First-principles data

Q: What does r2SCAN meta-GGA give for AgCNS (Pnnm) (-1.5% biaxial strain in the (001) plane)?
A: The volume is 20.1 Å³ per atom.
Measurements on unstrained AgCNS (Pnnm) find a volume of 20.16 Å³/atom (diffraction).

Task: estimate the r2SCAN+rVV10 result for Ta3Ru (P4/mmm).
Answer: density of states within about 0.2 eV of the Fermi level 0.371 states/eV per atom and mean Fermi velocity 6.246 10⁵ m/s

Q: What does DFT (PBEsol) give for rhombohedral CaNi4O8 (R-3m) (-0.5% uniaxial strain along [0001]) (remark: without LO-TO splitting)?
A: The highest zone-center phonon is 608 cm⁻¹.

Task: estimate the DFT (PBEsol) result for LaCoNiP2 (I-4m2) (+1% biaxial strain in the (001) plane).
Answer: lowest optical phonon at the zone centre (negative if imaginary) 125.5 cm⁻¹

Q: What does r2SCAN meta-GGA give for Ta3Mo (Immm) (remark: without LO-TO splitting)?
A: The highest zone-center phonon is 213 cm⁻¹.

Task: estimate the r2SCAN meta-GGA result for RuAl (P4/mmm).
Answer: transverse speed of sound in a polycrystal 3.847 km/s and elastic Debye temperature 538.6 K

Q: What does r2SCAN meta-GGA give for VIr2Rh (P4/mmm)?
A: The density of states within about 0.2 eV of the Fermi level is 0.479 states/eV per atom and the mean Fermi velocity is 5.305 10⁵ m/s.

Q: What does WC give for Pd2HgCu3 (P4/mmm)?
A: The volume is 13.8 Å³ per atom.

Task: estimate the mBEEF result for HfZr2As4 (I-42d).
Answer: volume 18.8 Å³ per atom

Task: estimate the RS-DDH result for KHg2AlS4 (I222).
Answer: calculated smallest direct gap 3.377 eV

Task: estimate the r2SCAN meta-GGA result for M'-LuTaO4 (P2/c) (remark: without LO-TO splitting).
Answer: highest zone-center phonon 822 cm⁻¹

Q: What does r2SCAN meta-GGA give for NbIr3 (Pm-3m) (+1% uniaxial strain along [110])?
A: The density is 18.65 g/cm³, the mean distance to the nearest neighbour is 2.755 Å, the shortest distance from Ir to its first shell of neighbours is 2.755 Å, the longest distance from Ir to its first shell of neighbours is 2.785 Å and the mean transverse strain is -0.219 %.
Experiment gives unstrained NbIr3 (L12, Pm-3m) a density of 18.8 g/cm³.